Ba2HoNbO6 (Fm-3m): calculated and measured properties

Lattice constant a. Calculations give 8.396 Å with PBEsol. Measurements give 8.439 Å (polycrystal, powder X-ray diffraction).